Crystal; Space group; Case; Method; Remark; Result; measured
GaCsCl3; P-1; -; DFT-PBEsol; -; "cell length b 7.113 Å; cell length c 8.334 Å; volumetric mass density 3.017 g/cm3; average nearest-neighbor distance 2.488 Å"; -
Tl2HSeBr; P2_1/m; -; DFT-r2SCAN; doubtful: two programs disagree under PBEsol; cell length b 4.834 Å; -
N; C2221; at 2 GPa; HSE06+D3; -; "cell length b 5.754 Å; volumetric mass density 1.394 g/cm3; average nearest-neighbor distance 1.101 Å"; N2 (solid) at ambient pressure: density = 1026 kg/m³ (21 K)
InSb2S; P-1; -; DFT-PBEsol; doubtful; cell length b 6.899 Å; -
LiNaClI; Cc; -; DFT-r2SCAN; doubtful: two programs disagree under PBEsol; "cell length b 9.189 Å; cell length c 7.122 Å"; -
Au2Ge2BiSb; Pm; +1% uniaxial strain along [001]; DFT-r2SCAN; doubtful: the k-mesh, or the interpolation on it, may be too coarse; "cell length b 4.012 Å; cell length c 6.813 Å"; -
GaCl; Cmcm; -; rVV10; doubtful; cell length b 11.26 Å; -
Ga2AgNaS2Te2; C2; -; DFT-r2SCAN; doubtful: two programs disagree under PBEsol; "cell length b 10.65 Å; avg. NN distance at the Ga site (2 neighbors) 2.305 Å"; -
WOF3; Cmcm; -; r²SCAN+rVV10; -; "cell length b 5.514 Å; cell length c 5.498 Å; volumetric mass density 6.923 g/cm3; average nearest-neighbor distance 1.892 Å; minimum first-shell distance around W 1.842 Å; distance from W to its farthest first-shell neighbor 2.057 Å"; -
alpha-VBiPbO5; -; -; DFT-r2SCAN; -; "cell length b 7.132 Å; cell length c 7.186 Å; volumetric mass density 7.043 g/cm3; average nearest-neighbor distance 1.899 Å; minimum first-shell distance around O 1.686 Å; distance from O to its farthest first-shell neighbor 2.254 Å"; a = 5.609, b = 7.111, c = 7.298 Å (298 K, X-ray and neutron diffraction, on the paper's own axes)
SnTi2O6; Ima2; -; DFT-r2SCAN; doubtful: two programs disagree under PBEsol; cell length b 5.311 Å; -
InSb2Te; P-1; -; DFT-PBEsol; doubtful; cell length b 6.900 Å; -
beta-RbSiH3; -; -; DFT-HSE06; doubtful: two programs disagree under PBEsol; "cell length b 5.572 Å; cell length c 7.185 Å"; -
KSiO2H; Cmcm; -; DFT-PBEsol; doubtful; cell length b 10.17 Å; -
CuAs3O8; C2/m; -; DFT-r2SCAN; doubtful: two programs disagree under PBEsol; "cell length b 5.256 Å; cell length c 7.551 Å; average nearest-neighbor distance 1.711 Å"; -
CaAu; Cmcm; -; DFT-PBEsol; doubtful; cell length b 7.954 Å; -